First-principles data

| formula | space group | case | experiment | method | bulk modulus [GPa] |
|---|---|---|---|---|---|
| tetragonal ordered Hf0.5Ti0.5N | P4/mmm, #123 | keeping the HfZrN2 lattice | - | MACE-MPA-0 (machine-learned potential) | 183 |
| monoclinic ordered ZrSi0.75Ge0.25 | P2/m, #10 | - | - | PET-OMat-S (machine-learned potential) | 103 |
| fcc cobalt | - | - | bulk modulus 187 GPa (fcc) | DFT-LDA | 261 |
| nevskite (bismuth monoselenide) | - | - | - | PBE+D3(BJ) | 42 |
| Ni2MnSi | Fm-3m | - | - | r²SCAN | 193 |
| ZrSiC2 | P3m1 | - | - | PET-OMat-S (machine-learned potential) | 153 |
| rutile niobium dioxide | - | - | NbO2 (I41/a): bulk modulus 235 GPa | DFT-LDA | 269 |
| PtPdSi | P-62m | - | - | GGA-PBE | 196 |
| tetragonal LiCuGa2Se4 | I-4, #82 | - | - | SevenNet-l3i5 (machine-learned potential) | 44 |
| rhombohedral NbSiC2 | R3m, #160 | - | - | MACE-MPA-0 (machine-learned potential) | 157 |
| trigonal ordered HgS0.5Te0.5 | P3m1, #156 | - | - | SevenNet-0 (machine-learned potential) | 37 |
| trigonal Hg2Zn2S3Se | P3m1, #156 | - | - | DFT-LDA | 69 |
| omeiite (OsAs2) | - | - | - | GGA-PBE | 165 |
| rocksalt indium(III) nitride | Fm-3m, #225 | - | bulk modulus 170 GPa | GGA-PBE | 159 |
| tetragonal RuCu2Al6 | I4/mmm, #139 | - | - | MACE-MPA-0 (machine-learned potential) | 98 |
| trigonal YIn2N3 | P-3m1, #164 | - | - | revPBE | 144 |